{"formula": "brannerite-type MnV₂O₆", "xc": "HSE", "calculated energy band gap [eV]": 1.93, "experimental value": "band gap = 1.31 eV (powder, diffuse reflectance)"}
{"formula": "CaMgTi₂O₆", "sg": "R3, No. 146", "xc": "HSE", "calculated energy band gap [eV]": 5.30}
{"formula": "Na7TaO6", "sg": "R3", "xc": "evGW0@r²SCAN", "calculated energy band gap [eV]": 5.09}
{"formula": "BaSnV₂O₈", "sg": "P3̄m1, No. 164", "xc": "GGA-PBEsol", "calculated energy band gap [eV]": 3.23}
{"formula": "Rb₂AuCuSe₂", "sg": "C2/m, No. 12", "case": "uniaxial [001] strain of +2%", "xc": "r²SCAN+D3(BJ)-ATM+SOC", "calculated energy band gap [eV]": 1.59}
{"formula": "Zr2VAl3", "sg": "R-3m", "case": "+2.4% uniaxial strain along [0001], other dimensions held", "xc": "TM", "calculated energy band gap [eV]": 0.00}
{"formula": "HfNi₆Ge", "sg": "P6̄m2, No. 187", "xc": "rev-vdW-DF2", "calculated energy band gap [eV]": 0.00}
{"formula": "double perovskite LiBa₂O₆I", "xc": "DD-RSH-CAM", "calculated energy band gap [eV]": 6.44}
{"formula": "CaSb₂TiO₆", "sg": "R3, No. 146", "xc": "GGA-PBEsol", "calculated energy band gap [eV]": 2.81}
{"formula": "orthorhombic BaTiO₃", "case": "[010], [001] shear strain component = +3%", "xc": "HSE", "calculated energy band gap [eV]": 3.54, "experimental value": "unstrained BaTiO3 (P4mm): band gap = 3.15 eV"}
{"formula": "FeNi2Te4", "sg": "C2/m", "case": "+3% biaxial strain in the (001) plane, other dimensions held", "xc": "GGA-PBEsol", "calculated energy band gap [eV]": 0.00}
{"formula": "LaY₂Cu", "sg": "P4mm, No. 99", "xc": "HSE", "calculated energy band gap [eV]": 0.00}